First-principles data

At the DFT (r2SCAN) level, HfW$_{2}$O$_{8}$ (10$\bar{2}$) (#13) (remark: perhaps lowered by a distortion) shows a surface energy per unit area of 0.5 J/m^2.
According to DFT (r2SCAN), Ni$_{4}$Ta$_{2}$O$_{9}$ (101) (#60) has a surface energy per unit area of 1.4 J/m^2.
At the DFT (r2SCAN) level, W$_{11}$Al$_{4}$ ($\bar{1}$13) (#2) shows a surface energy per unit area of 2.8 J/m^2.
According to r2SCAN+rVV10, with faces that a learned potential relaxed and DFT didn't, Ga$_{2}$GeTe (#122) has an E$_{form}$ of a 5 nm particle from MLFF-relaxed slabs not re-relaxed in DFT of -0.064 eV atom⁻¹.
Experimentally, AgNbO3 (Pbcm) has a band gap of 2.8 eV (polycrystal, UV-vis absorption). Experimentally, AgNbO3 (phase not stated) has a band gap of 2.8 eV (approximate) and a density of 6.8 g/cm³ (theoretical (X-ray) density). At the hybrid DFT (HSE06) level, AgNbO$_{3}$ (#161) shows a theoretical lowest direct bandgap of 3.77 eV, a theoretical fundamental gap including spin–orbit effects of 3.62 eV, a theoretical density of 6.72 g/cm³ and a ΔE vs. competing phases of 42 meV atom⁻¹.
According to r2SCAN+rVV10, Cd$_{2}$ZnTe$_{2}$Se (#9) has a shear modulus G of 17 GPa and a modulus of elasticity of 46 GPa.
According to DFT (r2SCAN), Zr4InC2 (Cmcm) has a theoretical density of 6.86 g/cm³, a ΔE vs. competing phases of 90 meV atom⁻¹, a crystal binding energy relative to isolated atoms of 6.48 eV atom⁻¹ and a total DOS at the Fermi energy of 0.45 per eV per atom.
According to a fit to the RPA's screening (on r2SCAN's bands), Na2PdO2 (Immm) has an inverse screening length of 1.28 Å⁻¹.